Calculated properties

Within r²SCAN, CdPbOCl$_{2}$ (P2$_{1}$/c) (remark: without LO-TO splitting) is found to have a highest Γ-point phonon frequency of 504 cm^-1. Sn$_{7}$GeO$_{16}$ (Immm) was studied in r²SCAN (remark: without LO-TO splitting), where its highest Γ-point phonon frequency equals 785 cm^-1. Mn$_{4}$OF$_{6}$ (P4$_{2}$/nmc) was studied in r2SCAN+U (remark: without LO-TO splitting), where its highest Γ-point phonon frequency equals 513 cm^-1. In experiments on Ba2CoWO6 (Fm-3m), the highest zone-centre phonon is 800 cm⁻¹ (powder, Raman). Ba2CoWO6 (Fm-3m) was studied in PBEsol+U (remark: without LO-TO splitting), where its highest Γ-point phonon frequency equals 806 cm^-1. AuLa (Pnma) was studied in r²SCAN (remark: without LO-TO splitting), where its highest Γ-point phonon frequency equals 121 cm^-1. Within r²SCAN, Zn$_{2}$GeSiN$_{4}$ (P2$_{1}$) (remark: without LO-TO splitting) is found to have a highest Γ-point phonon frequency of 899 cm^-1. Pt$_{4}$Cu$_{3}$CaO$_{12}$ (Im$\bar{3}$) was studied in r²SCAN (remark: has imaginary modes; without LO-TO splitting), where its highest Γ-point phonon frequency equals 655 cm^-1. BiSr$_{2}$Ba$_{2}$SbO (I4mm) was studied in r2SCAN+rVV10 (remark: without LO-TO splitting), where its highest Γ-point phonon frequency equals 256 cm^-1. Within r²SCAN, K$_{2}$SO$_{3}$ (P$\bar{3}$m1) (remark: without LO-TO splitting) is found to have a highest Γ-point phonon frequency of 975 cm^-1. Within r2SCAN+rVV10, KPaAs2 (R-3m) (remark: without LO-TO splitting) is found to have a highest Γ-point phonon frequency of 181 cm^-1. BaCoOsO6 (P312) was studied in r2SCAN+U (remark: without LO-TO splitting), where its highest Γ-point phonon frequency equals 778 cm^-1. L12 Mn$_{3}$Ge (Pm$\bar{3}$m) was studied in r²SCAN (remark: without LO-TO splitting), where its highest Γ-point phonon frequency equals 277 cm^-1. La2MgWO6 (P-1) was studied in r2SCAN+U (remark: has imaginary modes; without LO-TO splitting), where its highest Γ-point phonon frequency equals 724 cm^-1. Within r2SCAN+U, ZnFeVO4 (C2/m) (remark: without LO-TO splitting) is found to have a highest Γ-point phonon frequency of 672 cm^-1. Within r2SCAN+rVV10, GaAgTe$_{2}$ (P$\bar{4}$m2) (remark: without LO-TO splitting) is found to have a highest Γ-point phonon frequency of 224 cm^-1. Within r2SCAN+U, MgFe(SeO4)2 (I-4m2) (remark: without LO-TO splitting) is found to have a highest Γ-point phonon frequency of 905 cm^-1. Within r2SCAN+rVV10, ZnInAlTe2Se2 (P1) (remark: without LO-TO splitting) is found to have a highest Γ-point phonon frequency of 352 cm^-1. SnSc$_{2}$S$_{4}$ (Cmcm) was studied in r²SCAN (remark: has imaginary modes; without LO-TO splitting), where its highest Γ-point phonon frequency equals 357 cm^-1. Within r2SCAN+rVV10, ZnMgTe$_{2}$ (Pmc2$_{1}$) (remark: without LO-TO splitting) is found to have a highest Γ-point phonon frequency of 265 cm^-1. Within r2SCAN+U, Mg14CoFeO16 (P4/mmm) (remark: without LO-TO splitting) is found to have a highest Γ-point phonon frequency of 630 cm^-1. Within r²SCAN, CaZn5 (P6/mmm) (remark: without LO-TO splitting) is found to have a highest Γ-point phonon frequency of 235 cm^-1. Within r²SCAN, Cu$_{3}$Ti$_{2}$ (P4/nmm) (remark: has imaginary modes; without LO-TO splitting) is found to have a highest Γ-point phonon frequency of 322 cm^-1. SnMnNi$_{2}$O$_{6}$ (R3) was studied in r2SCAN+U (remark: without LO-TO splitting), where its highest Γ-point phonon frequency equals 690 cm^-1. NaUO2(BO3) (Pbcm) was studied in r²SCAN (remark: without LO-TO splitting), where its highest Γ-point phonon frequency equals 1406 cm^-1.